First-principles data

Crystal	Space group	System	experiment	Theory	Remark	Result
ZrCe2O6	#164	-	-	r2SCAN+rVV10	doubtful	me* 4.34 m₀
GeSeTe	-	nanosheet, biaxial in-plane strain ε = +0.5%	-	GGA-PBEsol	-	lowest optical phonon frequency at Γ (imaginary shown as negative) 73.04 cm-1
Pb2Sn4Se3Te3	#10	external pressure of 2 GPa	-	DFT-LDA	-	mean atomic volume 27.5 Å3/atom
Mo3WO12	Cm	+2% biaxial strain in the (001) plane	-	HSE06 hybrid DFT	-	calculated electronic band gap 3.30 eV
LaMnGe	Pmmn	spins up-down-up-down	-	HISS	doubtful: it includes the strain energy of another functional's geometry	E − E(FM start) -488.9 meV per Mn atom
YPt3B2	P6/mmm	-	-	AM05	-	N(E) within ~0.2 eV of EF 0.595 states/eV per atom
HgV	#221	-	-	MACE-MPA-0 (machine-learned potential)	not the ground state	polycrystalline shear modulus in the Voigt-Reuss-Hill approximation 28.62 GPa; modulus of elasticity (Hill average) 77.31 GPa; energy difference ΔE with respect to the P21/m phase 237.8 meV atom⁻¹; Hill-averaged Poisson ratio 0.351
TaTi4C5	#87	same cell size and shape as Zr4TaC5	-	GGA-PBEsol	-	stiffness matrix element C33 215.9 GPa; stiffness matrix element C44 150.3 GPa; Hill-averaged Poisson ratio 0.122; polycrystalline P-wave velocity 6.733 km s⁻¹; speed of sound (shear waves, polycrystal) 4.417 km s⁻¹; θD from elastic constants 624.0 K
AgZrF6	#225	-	-	SevenNet-l3i5 (machine-learned potential)	-	polycrystalline P-wave velocity 4.923 km s⁻¹; speed of sound (shear waves, polycrystal) 0.951 km s⁻¹; θD from elastic constants 120.5 K
cubic potassium hexachlorotellurate(IV)	-	-	volume 28.96 Å³/atom (diffraction)	GGA-PBEsol	doubtful	mean atomic volume 28.4 Å3/atom
ScSb3Se4Te2	-	nanosheet	-	DFT-LDA	-	directionally averaged hole effective mass (harmonic mean) 0.686 m₀
Pd2CoSn4	C2/m	-	-	optPBE-vdW	-	mean atomic volume 20.8 Å3/atom
lanthanum(III) fluoride	#59	-	LaF3 (P-3c1): band gap 9.7 eV	HSE06 hybrid DFT	-	calculated minimum vertical band gap 9.291 eV
PtRuTi4	#123	-	-	optPBE-vdW	-	ΔEf -0.63 eV/atom
TaNbI6Br2	C2	-1.5% uniaxial strain along [010]	-	r2SCAN+D3(BJ)	-	total energy per atom referenced to zero strain 1.754 meV atom⁻¹; uniaxial normal stress (compression negative) -1.101 GPa
MnFe2PdPt2	P4mm	-	-	r2SCAN-L	not the ground state	calculated electronic band gap 0.00 eV